First-principles data

BaGeF4 (Aem2); r²SCAN+rVV10; energy of formation: -3.3 eV per atom
RhPtBi3Te (P21); DFT (r2SCAN); energy of formation: -0.3 eV per atom
Ir$_4$Mg$_3$Li$_9$ (P$\bar{4}$3m), nonmagnetic calculation; DFT (r2SCAN); energy of formation: -0.1 eV per atom
trichloroisocyanuric acid (R32); r²SCAN+D4; energy of formation: -0.3 eV per atom
Fr$_2$SiS$_3$ (C2/m); r²SCANh; energy of formation: -1.3 eV per atom
Mn$_3$NiO$_5$ (Cmcm); r²SCAN+U; energy of formation: -1.8 eV per atom
AlLiSiO$_4$ (Pc); hybrid DFT (HSE06); energy of formation: -2.9 eV per atom [observed: AlLiSiO4 (phase not stated): formation enthalpy -2124.2 kJ/mol (298 K)]
AuBi2I (P63/mmc); DFT (r2SCAN); energy of formation: -0.1 eV per atom
double perovskite barium manganese tungstate; r²SCAN+rVV10; energy of formation: -2.9 eV per atom
Fe7O8 (P-1); r²SCAN+U; energy of formation: -1.5 eV per atom
V$_3$Cu$_2$K$_3$F$_{22}$ (P$\bar{1}$); r²SCAN+U+rVV10; energy of formation: -2.7 eV per atom
PaOF$_3$ (P2/m); r²SCAN+rVV10; energy of formation: -3.9 eV per atom
cadmium telluromolybdate (P$\bar{4}$2$_1$m); DFT (PBE); energy of formation: -1.5 eV per atom
AlSbTe (I$\bar{4}$m2); r²SCANh; energy of formation: -0.3 eV per atom
D022 Pt$_3$V (I4/mmm); DFT (r2SCAN); energy of formation: -0.5 eV per atom [observed: formation enthalpy -110 kJ/mol, or -0.284 eV/atom (direct synthesis calorimetry at 1473 K)]
CrAgCs$_2$S$_4$ (I$\bar{4}$); DFT (PBE); energy of formation: -0.8 eV per atom
V$_2$CrGaO$_6$ (R3); r²SCAN+U; energy of formation: -2.4 eV per atom
MoCuF$_6$ (P$\bar{1}$); r²SCAN+U; energy of formation: -2.4 eV per atom
Li2ZnAl2S5 (C2); DFT (r2SCAN); energy of formation: -1.4 eV per atom
PtICl (Pc); r²SCAN+rVV10; energy of formation: -0.3 eV per atom
hexagonal Cs2NaFeF6 (R-3m); DFT (r2SCAN); energy of formation: -2.9 eV per atom
Mn$_2$SrO$_5$ (Cmmm); r²SCAN+U; energy of formation: -2.1 eV per atom
SrB$_2$O$_3$F$_2$ (P2$_1$); DFT (r2SCAN); energy of formation: -3.2 eV per atom
RuCrBa$_2$O$_6$ (Fm$\bar{3}$m); r²SCAN+U; energy of formation: -2.4 eV per atom